DFT results

With r2SCAN, we obtain for La6Sn2CO (space group Fm-3m) an elastic shear modulus of 40.3 GPa, an elastic modulus of 101 GPa, a Poisson's ratio of 0.26, a D_calc of 6.72 g/cm^3, a bulk modulus (K) of 69.8 GPa and an elastic anisotropy index Aᵁ of 0.09.
Calculations on Mg2Pd (space group Fd-3m) with r2SCAN yield an elastic shear modulus of 31.7 GPa, an elastic modulus of 83.3 GPa, a Poisson's ratio of 0.31, a D_calc of 4.74 g/cm^3, a bulk modulus (K) of 74.6 GPa and an elastic anisotropy index Aᵁ of 0.00.
Calculations on YZnAl2 (space group Cmcm) with r2SCAN yield an elastic shear modulus of 57.5 GPa, an elastic modulus of 140 GPa, a Poisson's ratio of 0.22, a D_calc of 4.48 g/cm^3, a bulk modulus (K) of 83.2 GPa and an elastic anisotropy index Aᵁ of 0.40.
With r2SCAN+U, we obtain for Sr2MnMoO6 (space group I4/m) an elastic shear modulus of 69.9 GPa, an elastic modulus of 182 GPa, a Poisson's ratio of 0.30, a D_calc of 5.67 g/cm^3, a bulk modulus (K) of 155 GPa and an elastic anisotropy index Aᵁ of 0.30. In experiments on Sr2MnMoO6 ((NH4)3FeF6 type, Fm-3m), the density is 5.516 g/cm³ (X-ray density).
With r2SCAN, we obtain for L12 ZrAl3 (space group Pm-3m) an elastic shear modulus of 73.3 GPa, an elastic modulus of 180 GPa, a Poisson's ratio of 0.23, a D_calc of 4.19 g/cm^3, a bulk modulus (K) of 111 GPa and an elastic anisotropy index Aᵁ of 0.05. In the lab, ZrAl3 (tetragonal, I4/mmm) shows a Young's modulus of 196 GPa and a density of 4.1 g/cm³. In the lab, ZrAl3 (I4/mmm) shows a Poisson's ratio of 0.19 (single crystal).
Calculations on Rb2Sn(IO3)6 (space group R-3) with r2SCAN yield an elastic shear modulus of 21.6 GPa, an elastic modulus of 51.2 GPa, a Poisson's ratio of 0.19, a D_calc of 5.02 g/cm^3, a bulk modulus (K) of 27.0 GPa and an elastic anisotropy index Aᵁ of 0.27.
Calculations on SrRu2Al2B (space group P4/mmm) with r2SCAN yield an elastic shear modulus of 84.8 GPa, an elastic modulus of 204 GPa, a Poisson's ratio of 0.20, a D_calc of 5.76 g/cm^3, a bulk modulus (K) of 106 GPa and an elastic anisotropy index Aᵁ of 0.56.
With r2SCAN, we obtain for Mn4FeGa (space group C2/m) an elastic shear modulus of 69.9 GPa, an elastic modulus of 170 GPa, a Poisson's ratio of 0.21, a D_calc of 7.17 g/cm^3, a bulk modulus (K) of 98.7 GPa and an elastic anisotropy index Aᵁ of 1.9.
Calculations on Pd5TlSe (space group P4/mmm) with r2SCAN yield an elastic shear modulus of 35.2 GPa, an elastic modulus of 97.5 GPa, a Poisson's ratio of 0.38, a D_calc of 11.5 g/cm^3, a bulk modulus (K) of 140 GPa and an elastic anisotropy index Aᵁ of 0.63.
With r2SCAN, we obtain for double perovskite Ba2TmRuO6 an elastic shear modulus of 91.8 GPa, an elastic modulus of 230 GPa, a Poisson's ratio of 0.25, a D_calc of 7.47 g/cm^3, a bulk modulus (K) of 155 GPa and an elastic anisotropy index Aᵁ of 0.22.
With r2SCAN+rVV10, we obtain for MgHg3Te4 (space group Pmn21) an elastic shear modulus of 12.5 GPa, an elastic modulus of 34.1 GPa, a Poisson's ratio of 0.36, a D_calc of 6.86 g/cm^3, a bulk modulus (K) of 41.4 GPa and an elastic anisotropy index Aᵁ of 0.35.
With r2SCAN, we obtain for Hf2AlSn (space group P2_1/m) an elastic shear modulus of 47.1 GPa, an elastic modulus of 124 GPa, a Poisson's ratio of 0.32, a D_calc of 10.1 g/cm^3, a bulk modulus (K) of 111 GPa and an elastic anisotropy index Aᵁ of 2.6.
With r2SCAN, we obtain for Cu2Zn3(SO4)2(OH)6·4H2O (space group P-1) an elastic shear modulus of 18.0 GPa, an elastic modulus of 47.3 GPa, a Poisson's ratio of 0.32, a D_calc of 3.20 g/cm^3, a bulk modulus (K) of 41.3 GPa and an elastic anisotropy index Aᵁ of 1.8.
Calculations on MgTi11O20 (space group Cm) with r2SCAN+U yield an elastic shear modulus of 66.5 GPa, an elastic modulus of 177 GPa, a Poisson's ratio of 0.33, a D_calc of 3.84 g/cm^3, a bulk modulus (K) of 174 GPa and an elastic anisotropy index Aᵁ of 0.48.
Calculations on TiV15O24 (space group P1) with r2SCAN+U yield an elastic shear modulus of 92.4 GPa, an elastic modulus of 243 GPa, a Poisson's ratio of 0.31, a D_calc of 4.88 g/cm^3, a bulk modulus (K) of 218 GPa and an elastic anisotropy index Aᵁ of 0.08.
Calculations on LaPd4As2 (space group P4_2/mnm) with r2SCAN yield an elastic shear modulus of 43.8 GPa, an elastic modulus of 119 GPa, a Poisson's ratio of 0.35, a D_calc of 9.50 g/cm^3, a bulk modulus (K) of 136 GPa and an elastic anisotropy index Aᵁ of 0.25.
Calculations on Zr2Zn2In (space group Cmmm) with r2SCAN yield an elastic shear modulus of 65.7 GPa, an elastic modulus of 164 GPa, a Poisson's ratio of 0.25, a D_calc of 7.53 g/cm^3, a bulk modulus (K) of 110 GPa and an elastic anisotropy index Aᵁ of 0.49.
With r2SCAN, we obtain for Y3Mn2Ga9 (space group Immm) an elastic shear modulus of 60.2 GPa, an elastic modulus of 146 GPa, a Poisson's ratio of 0.21, a D_calc of 6.60 g/cm^3, a bulk modulus (K) of 83.9 GPa and an elastic anisotropy index Aᵁ of 0.37.
Calculations on Ca3Ag2Sn (space group P-3m1) with r2SCAN yield an elastic shear modulus of 25.0 GPa, an elastic modulus of 62.7 GPa, a Poisson's ratio of 0.25, a D_calc of 4.84 g/cm^3, a bulk modulus (K) of 42.3 GPa and an elastic anisotropy index Aᵁ of 0.40.
With r2SCAN, we obtain for Pd8In2S (space group P4/mmm) an elastic shear modulus of 49.3 GPa, an elastic modulus of 134 GPa, a Poisson's ratio of 0.36, a D_calc of 10.6 g/cm^3, a bulk modulus (K) of 158 GPa and an elastic anisotropy index Aᵁ of 0.33.
Calculations on Al3O3N (space group Pnma) with r2SCAN yield an elastic shear modulus of 149 GPa, an elastic modulus of 369 GPa, a Poisson's ratio of 0.24, a D_calc of 3.74 g/cm^3, a bulk modulus (K) of 235 GPa and an elastic anisotropy index Aᵁ of 0.74. In experiments on Al3O3N (cubic, Fd-3m), the density is 3.78 g/cm³ (calculated from lattice parameter). In experiments on Al3O3N (spinel, Fd-3m), the Young's modulus is 330 GPa (298 K).
With r2SCAN, we obtain for Ca2Cu3ZnSi4 (space group P-4m2) an elastic shear modulus of 48.9 GPa, an elastic modulus of 125 GPa, a Poisson's ratio of 0.28, a D_calc of 4.58 g/cm^3, a bulk modulus (K) of 93.3 GPa and an elastic anisotropy index Aᵁ of 0.33.
With r2SCAN, we obtain for CrCo5Al6 (space group Cmmm) an elastic shear modulus of 119 GPa, an elastic modulus of 285 GPa, a Poisson's ratio of 0.20, a D_calc of 5.94 g/cm^3, a bulk modulus (K) of 159 GPa and an elastic anisotropy index Aᵁ of 0.44.
Calculations on SrPd2Si (space group Pmmn) with r2SCAN yield an elastic shear modulus of 20.0 GPa, an elastic modulus of 54.8 GPa, a Poisson's ratio of 0.37, a D_calc of 6.42 g/cm^3, a bulk modulus (K) of 68.9 GPa and an elastic anisotropy index Aᵁ of 3.3.